First-principles data

We ran r2SCAN on hexagonal GaMg₁₅ [P6̄m2] and found that its K0 is 41 GPa. We ran r2SCAN+rVV10 on monoclinic NbLi₂OF₅ [Cm] and found that its conduction-band density of states effective mass is 15.58 m_e, its density of states effective mass of holes mdh is 9.23 m_e, its smallest vertical gap to the next band up among states near the conduction band edge is 0.90 eV, its m*e along the lightest axis is 5.22 m_e, its energy of the lowest opposite-spin conduction state above the conduction band minimum is 0.00 eV and its energy separation to the next conduction band at the CBM is 1.09 eV. We ran QSGW with the vertex on CuMg2GaSe4 [I-42m] and found that its vertex-corrected QSGW band gap is 2.66 eV and its minimum direct band gap from QSGW with vertex corrections is 2.66 eV. We ran r2SCAN on orthorhombic dicalcium stannate (Ca₂SnO₄) [Pbca] and found that its ρ is 4.61 g/cm³, its decomposition energy ΔEd (compound minus competing phases) is 44 meV/atom and its cohesive energy Ec is 5.35 eV/atom. We ran HSE06 on Magnéli phase trivanadium pentoxide [P2/c] and found that its magnetic moment is 0.38 μ_B/atom. We ran r2SCAN on the (110) surface of V3B2 [P4/mbm] and found that its surface energy is 4.08 J m-2. When cubic PtFe₃N [Pm3̄m] (species: N2) is calculated with r2SCAN, the N₂ release energy is 0.54 eV per molecule and the relative mass loss Δm/m0 for the first N₂ release step is 3.7 %. When a vacancy on the indium sublattice in hexagonal ordered InTe₀.₅Se₀.₅ [P6̄m2] is calculated with the study of a defect in HSE06 (in r2SCAN+rVV10's lattice), the HSE06 defect acceptor level above the VBM is 0.24 eV and the deepest defect level from the nearest band edge (HSE06) is 0.24 eV. When hexagonal V₅Ge₃ [P6₃/mcm] is calculated with r2SCAN+rVV10, the formation energy from the elements is -0.40 eV/atom. Experiment gives V5Ge3 (tetragonal, I4/mcm) a formation enthalpy of -331.8 kJ/mol (298 K). We ran r2SCAN on rhombohedral Nb₃TiC₄ [R3̄m] and found that its Wulff-averaged surface energy is 1.62 J m-2, its area fraction of the dominant facet family in the Wulff shape is 100 %, its flatness of the equilibrium crystal shape is 1, its Wulff shape elongation is 1, its sphericity (Wulff construction) is 0.81 and its formation energy of a 5 nm nanoparticle is -0.571 eV/atom. We ran r2SCAN+rVV10 on KAgZrS3 [P21/m] and found that its K0 is 37 GPa. We ran HSE06 on monoclinic Sr₂SiS₄ [P2₁/m] and found that its calculated minimum vertical gap between the valence and conduction bands is 4.17 eV and its calculated band gap including spin-orbit coupling is 3.96 eV. In the lab, Sr2SiS4 (P21/m) shows an optical gap of 4.35 eV (roughly, the onset of absorption, at an unstated temperature, by diffuse reflectance, on a powder). We ran r2SCAN on antifluorite magnesium methanide and found that its formation energy from the elements is 0.15 eV/atom. When cubic MgS₂(100) [Pa3̄] is calculated with r2SCAN, the ionization energy is 5.83 eV. We ran r2SCAN on the (111) surface of MoRhSi [Pnma] and found that its WF is 4.52 eV. We ran RPBE on the (10-10) surface of gamma-MoC [P-6m2] and found that its DFT-RPBE adsorption energy E_ads of O is -0.981 eV.